First-principles data

formula & space group & case & functional & remark & result & experiment \\
\hline
LiMg3 & Fm-3m & - & PET-OMAD-S (machine-learned potential) & - & shear modulus (Hill average) 15.22 GPa; Young's modulus (Hill average) 39.20 GPa; energy of mixing from Li and Mg in the Im-3m structure -47.54 meV/atom; Poisson's ratio (Hill average) 0.287 & - \\
β-lithium antimonide & - & (110) facet, d$_{slab}$ = 9.3 Å & TPSS & doubtful: it includes the strain energy of another functional's geometry & surface energy 0.6 J/m2 & - \\
MnTi$_2$Ca$_2$O$_8$ & No. 12 & - & DFT (r2SCAN) & doubtful: it includes the strain energy of another functional's geometry & formation energy -3.1 eV/atom & - \\
zinc-blende gallium phosphide & - & (110) facet, d$_{slab}$ = 11.7 Å & r2SCAN+rVV10 & - & electron affinity 4.2 eV & electron affinity 3.45 eV (single crystal, (110) face, cleaved surface, approximate preliminary value, photoemission) \\
SnSSe & No. 156 & - & MACE-MPA-0+D3(BJ) (machine-learned potential) & - & volume 24 Å³/atom & - \\
ordered Sn$_{0.5}$Si$_{0.5}$O$_2$ & No. 65 & (010) facet, d$_{slab}$ = 16.1 Å & DFT (PBEsol) & - & ionization energy 7.2 eV & - \\
ordered RuGe$_{0.5}$Si$_{0.5}$ & No. 4 & (100) facet, d$_{slab}$ = 14.4 Å & DFT (PBE) & - & surface energy 1.8 J/m2 & - \\
ordered In$_{0.5}$Ga$_{0.5}$P & No. 156 & (11$\bar{2}$0) facet, d$_{slab}$ = 4.0 Å & DFT (PBEsol) & - & surface energy 0.6 J/m2 & - \\
orthorhombic ordered Al$_{0.5}$In$_{0.25}$Ga$_{0.25}$Te & I222, orthorhombic & - & AM05 & - & volume 28 Å³/atom & - \\
titanium monosilicide & - & (001) slab, approx. thickness 10 Å, Pt instead of the outermost Si & AM05 & - & calculated band gap 0.0 eV & - \\
ferroelectric lithium niobate & - & Nb-site Ta, 1 out of 8 & DFT (LDA) & - & lattice constant a 5.074 Å; lattice constant c 13.69 Å; mean distance from the doped site to its 6 nearest neighbours 1.982 Å; change in volume per atom 0.056 % & - \\
HfSn2S6 & C2/m & sheet, 1 layer & PBE+D3(BJ) & - & hole mass (harmonic mean over directions) 0.378 m_e & - \\
iron diarsenide & No. 58 & (100) facet, d$_{slab}$ = 10.5 Å & DFT (LDA) & - & calculated band gap 0.0 eV & bulk FeAs2 (Pnnm): band gap 0.22 eV (298 K) \\
ordered Ge$_{0.5}$Si$_{2.5}$N$_4$ & No. 82 & neutral Si vacancy (site 2 of 2), 28-atom host supercell & DFT (PBEsol) & - & net spin moment of the cell 4 μB; largest spin moment on one atom 0.426 μB & - \\
VWNb$_2$O$_8$ & No. 10 & O-site F (next to 1 Nb and 2 V), 12.5% F doping & DFT (PBEsol) & doubtful: the cell's symmetry or starting geometry may have kept it from a lower structure & density of states within about 0.4 eV of the Fermi level 0.450 states/eV per atom; spin polarisation near the Fermi level 18.36 %; net spin moment of the cell 1.554 μB; largest spin moment on one atom 1.434 μB & - \\
zinc oxide & No. 136 & O-site P, (001)-oriented, in-plane biaxial strain of +3%, 1 of 16 sites doped & PBE+D3(BJ) & - & net spin moment of the cell 1 μB; largest spin moment on one atom 0.432 μB & - \\
ordered MoS$_{0.75}$Se$_{1.25}$ & No. 156 & neutral S vacancy (site 3 of 3), 36-atom host supercell & rev-vdW-DF2 & - & calculated widest gap near the Fermi level 0.370 eV; calculated gap between filled and empty levels 0.000 eV & - \\
MgBaGe & No. 129 & (100) facet, d$_{slab}$ = 11.6 Å & DFT (PBE) & doubtful: it includes the strain energy of another functional's geometry & surface energy 0.7 J/m2 & - \\
Zn2SO & P4/mmm & (110) surface, 7.1 Å film & revPBE & - & surface energy 0.0 J/m2 & - \\
ordered MoS$_{0.75}$Te$_{1.25}$ & No. 6 & two-dimensional crystal, layer number N = 1 & MACE-MPA-0 (machine-learned potential) & doubtful: it includes the strain energy of another functional's geometry & formation energy -0.4 eV/atom & - \\
Sn$_3$HfSe$_8$ & No. 164 & - & PBE+D3(BJ) & - & elastic constant C44 10.75 GPa; energy of mixing from SnSe2 and HfSe2 in the P-3m1 structure 45.49 meV/atom & - \\
L10 PdAu & P4/mmm & - & AM05 & doubtful & density of states within about 0.2 eV of the Fermi level 0.665 states/eV per atom & - \\
W2MoSi6 & C2/m & (100) surface, 11.8 Å film & DFT (PBEsol) & - & surface energy 2.8 J/m2 & - \\
AlBNP & No. 156 & (11$\bar{2}$0) facet, d$_{slab}$ = 11.1 Å & DFT (PBEsol) & - & calculated band gap 1.5 eV & - \\
ordered Si$_{0.75}$Ge$_{0.25}$O$_2$ & No. 156 & - & DFT (PBEsol) & - & formation energy -2.5 eV/atom & - \\
SnGeSSe$_3$ & No. 156 & - & r2SCAN+rVV10 & - & calculated widest gap near the Fermi level 0.336 eV; calculated gap between filled and empty levels 0.336 eV & - \\
hafnia & No. 137 & - & GLLB-SC & - & calculated band gap 7.8 eV & HfO2 (monoclinic, P21/c): band gap 5.31 eV (powder, 300 K, diffuse reflectance) \\
ordered Zr$_{0.25}$Ti$_{0.75}$O$_2$ & No. 3 & neutral Ti vacancy (site 1 of 3), 24-atom host supercell & DFT (r2SCAN) & - & mean outward shift of the defect site's first shell of neighbours 0.150 Å; largest shift of a host atom 0.556 Å & - \\
HfBa$_2$O$_4$ & No. 139 & (001) facet, d$_{slab}$ = 13.5 Å & DFT (PBE) & - & ionization energy 3.6 eV & - \\
NbSiC$_2$ & No. 186 & - & optB88-vdW & - & density of states within about 0.4 eV of the Fermi level 0.408 states/eV per atom & - \\
fcc gold & - & (111) facet, d$_{slab}$ = 11.8 Å & PBE+SOC & - & density of states within about 0.2 eV of the Fermi level 0.319 states/eV per atom & - \\
AlInCs$_2$Br$_2$Cl$_4$ & No. 139 & - & DFT (PBE) & - & mean electron effective mass 0.42 m_e & - \\